According to LDA, Au5 Cr1 (Cmmm, orthorhombic) (-0.75% biaxial strain in the (001) plane) has a net magnetization of 0.0 μB per atom. At the r2SCAN level, Al1 Co1 Cu1 Ti1 (F-43m, cubic) (on the lattice of TiIrCoAl) shows a net magnetization of 0.3 μB per atom. At the PBEsol level, Au2 Ce1 Si2 (I4/mmm, tetragonal) shows a net magnetization of 0.1 μB per atom. At the PBEsol+SOC level, Zr2CoRh (P4/mmm) shows a net magnetization of 0.3 μB per atom. At the r2SCAN level, hexagonal FeGe (P6/mmm) (-3.6% uniaxial strain along [1-100], other dimensions held) shows a net magnetization of 1.1 μB per atom. Experiment gives unstrained FeGe (cubic B20, P213) a saturation moment per atom of 0.5 μB. At the SCAN+rVV10 level, I4 Mg1 V1 (R-3m, rhombohedral) (+1.2% uniaxial strain along [11-20]) shows a net magnetization of 0.5 μB per atom. At the optB88-vdW level, Ir1 Mn1 Ni1 V1 (Pmmm, orthorhombic) (+1% uniaxial strain along [100]) (remark: doubtful) shows a net magnetization of 0.4 μB per atom. According to PBEsol, Au1 Ca2 Co3 (R-3m, rhombohedral) (+1% biaxial strain in the (10-10) plane) has a net magnetization of 0.6 μB per atom. According to r²SCAN+SOC, Mn1 Ni2 Pt1 (P4/mmm, tetragonal) has a net magnetization of 1.4 μB per atom. According to PBEsol+SOC, Fe1 Mo8 W1 (P-1, triclinic) (remark: not the ground state) has a net magnetization of 0.3 μB per atom. At the LDA+U level, Br2 I2 Mn1 Pb1 (C2/m, monoclinic) (on the lattice of PbCdBr2I2) shows a net magnetization of 0.8 μB per atom. At the r2SCAN level, F1 Ru1 Te1 (P3m1, trigonal) shows a net magnetization of 0.3 μB per atom. According to r²SCAN+rVV10, Fe6 Ga1 Ge1 (P4/mmm, tetragonal) has a net magnetization of 1.8 μB per atom. According to PBEsol, L10-ordered IrMn (+2.25% uniaxial strain along [001]) has a net magnetization of 0.0 μB per atom. According to HSE06, Y2Fe2Ga (Immm) (on the lattice of Y2Ru2Ga) has a net magnetization of 0.9 μB per atom. At the TASK level, B2 Fe1 In1 O6 (R-3, rhombohedral) (-1% uniaxial strain along [11-20]) (remark: not the ground state) shows a net magnetization of 0.5 μB per atom. At the optB86b-vdW level, Ni5 Sn1 (Cmmm, orthorhombic) shows a net magnetization of 0.1 μB per atom. According to r2SCAN, Cs2VF4 (I4/mmm) has a net magnetization of 0.0 μB per atom. At the SCAN+rVV10 level, BaCo2Sb2 (Fmmm) shows a net magnetization of 0.4 μB per atom. At the PBEsol level, L12 FePd3 (at 10 GPa) shows a net magnetization of 1.1 μB per atom. In experiments on FePd3 (Cu3Au type, Pm-3m) at ambient pressure, the saturation moment per atom is 1 μB (approximate value). According to B3LYP, Mo1 Se4 V1 (P-6m2, hexagonal) has a net magnetization of 0.2 μB per atom. According to r²SCAN+rVV10, La2NiCuC (P4/mmm) (on the lattice of La2NiZnC) has a net magnetization of 0.0 μB per atom. According to rVV10, 1T-vanadium(IV) sulfide (+1.2% uniaxial strain along [11-20]) has a net magnetization of 0.2 μB per atom. According to r2SCAN, Ir1 Mn1 Ni1 Sn1 (Pmmm, orthorhombic) has a net magnetization of 1.1 μB per atom. According to PBEsol, Heusler NbCo2Sn has a net magnetization of 0.4 μB per atom. When NbCo2Sn (Fm-3m) is measured, the saturation moment per atom is 0.172 μB. At the HSE06 level, TaZrCrRu (P4mm) (on the lattice of TaNbCrRu) shows a net magnetization of 0.2 μB per atom. According to LDA, manganese aluminum (Pm-3m, cubic) (+1% biaxial strain in the (111) plane) has a net magnetization of 0.9 μB per atom. According to TM, Ce3 Ni2 O6 (I4/mmm, tetragonal) (remark: doubtful) has a net magnetization of 0.1 μB per atom. According to HSE06, Fe3 Ge1 (Pm-3m, cubic) has a net magnetization of 2.1 μB per atom. Measurements on it find a saturation moment per atom of 1.65 μB (cubic L1_2 (ε1), 0 K). At the LDA level, EuScZn4 (Pmmm) shows a net magnetization of 1.2 μB per atom. At the r2SCAN level, VFe2 (I4/mmm) (remark: doubtful) shows a net magnetization of 1.1 μB per atom. At the HSEsol level, CoNiAl2 (Cm) (on the lattice of PtNiAl2) shows a net magnetization of 0.4 μB per atom.